First-principles data

Task: estimate the LDA result for Al2BP2As [I-4m2] (under biaxial strain of -2.4% in the (001) plane, other dimensions fixed).
Answer: calculated band gap 0.44 eV

Task: estimate the DD-r2SCANH result for zinc-blende BeSe [F-43m].
Answer: calculated band gap 4.00 eV
As measured, BeSe (F-43m) has a band gap of 4.0 eV.

Q: What does TASK give for ZnS [P3m1]?
A: The calculated band gap is 3.86 eV.
As measured, ZnS (F-43m) has a band gap of 3.7 eV (295 K, optical transmission).

Q: What does SCAN give for Mg2ZnAs2 [P3m1] ((0001) plane strained biaxially by -2.25%)?
A: The calculated band gap is 0.84 eV.

Q: What does r2SCAN50 give for half-Heusler NbIrGe [F-43m] (under uniaxial strain of +3% in the [111] direction)?
A: The calculated band gap is 3.52 eV.

Task: estimate the r2SCAN+rVV10 result for Ag2WS4 [I-42m].
Answer: calculated band gap 1.46 eV

Q: What does HSE06 give for MgLu2O4 [Imma]?
A: The calculated band gap is 5.24 eV.

Task: estimate the PBEsol result for YZr2Rh3 [P4/mmm].
Answer: calculated band gap 0.00 eV

Task: estimate the B3LYP+SOC result for LuBS3 [C2/m] (on the lattice of LaBS3).
Answer: calculated band gap 3.34 eV

Q: What does PBEsol give for In5AlSb6 [R3]?
A: The calculated band gap is 0.00 eV.

Q: What does TM give for ScPdCuSn [F-43m]?
A: The calculated band gap is 0.00 eV.

Q: What does HSE06 give for V3Cu [Cmmm] (at 5 GPa)?
A: The calculated band gap is 0.00 eV.